[PBEsol] KO₄I (I4₁/a), with the lattice vectors of KO₄Br (remark: doubtful): mean distance to the nearest neighbour = 1.963 Å, mean distance from the I site to its 4 nearest neighbours = 1.819 Å
[MACE-MPA-0 (machine-learned potential)] CdHgSSe (P3m1): elastic constant C44 = 11.58 GPa, Poisson's ratio (Hill average) = 0.357, longitudinal speed of sound in a polycrystal = 3.169 km/s, transverse speed of sound in a polycrystal = 1.495 km/s, elastic Debye temperature = 163.7 K
[PBEsol] VN (Fm3̄m): density of states at the Fermi level = 0.824 states/eV per atom, mean Fermi velocity = 4.737 10⁵ m/s
[WC] InAlO3 (Pm-3m): volume = 10.0 Å³ per atom
[LDA] SiO₂ (P3₁21) (remark: without LO-TO splitting): top optical phonon = 1146 cm⁻¹ [experiment: highest zone-centre phonon = 1157 cm⁻¹ (1.5 K, infrared reflectivity fit)]
[PBEsol] YScO₃ (R3c) (remark: without LO-TO splitting): top optical phonon = 640 cm⁻¹
[rev-vdW-DF2] CrS₂ (Fd3̄m), initially R3̄m: density of states within about 0.4 eV of the Fermi level = 0.690 states/eV per atom, spin polarisation near the Fermi level = 79.14 %, largest spin moment on one atom = 2.266 μB, energy relative to the octahedral (1T) structure = 28.07 meV/atom
[PET-OMAD-S (machine-learned potential)] In₃PAsSb (P3m1): bulk modulus = 52 GPa
[PBE] wurtzite InSb: shear modulus (Hill average) = 19.29 GPa, Young's modulus (Hill average) = 49.47 GPa, elastic constant C11 = 65.59 GPa, elastic constant C12 = 26.93 GPa, elastic constant C13 = 19.59 GPa, elastic constant C33 = 76.86 GPa [experiment: InSb (F-43m): shear modulus = 22.1 GPa (isotropic average of measured elastic constants); InSb (zincblende, F-43m): Young's modulus = 61.9 GPa (isotropic polycrystal average)]
[SCAN] TaWS4 (P-6m2) (remark: doubtful: it includes the strain energy of another functional's geometry): energy of formation = -1.01 eV per atom
[vdW-DF-cx] Ti₂Al₃C₄ (P6₃/mmc), with the lattice vectors of Hf₂Al₃C₄: density of states within about 0.4 eV of the Fermi level = 0.186 states/eV per atom
[LDA] NiSi2 (Fm-3m): lowest optical phonon at the zone centre (negative if imaginary) = 313.5 cm⁻¹
[PBE] Ca2Sc2CAs2 (P-6m2), +3.6% uniaxial strain along [0001]: energy relative to the unstrained cell = 8.228 meV/atom, uniaxial stress, positive in tension = 3.116 GPa
[PBEsol] Mn2P2S3Te3, sheet, +2% biaxial strain in its plane (remark: doubtful): work function = 4.93 eV
[PBE+U] EuPb₆F₁₂Br₂ (P6̄): volume = 18.5 Å³ per atom
[PBE] Zr₃NiSi₄ (Pm): density of states within about 0.2 eV of the Fermi level = 0.535 states/eV per atom